1. HfZrO4 (Pc), +2% biaxial strain in the (100) plane, other dimensions held: DFT-LDA effective mass of electrons 1.32 m0
2. Y3TaO7 (Cmmm): SevenNet-l3i5 (machine-learned potential) average volume per atom 13.8 Å^3/atom; vs experiment: Y3TaO7 (C2221): volume = 13.17 Å³/atom (diffraction)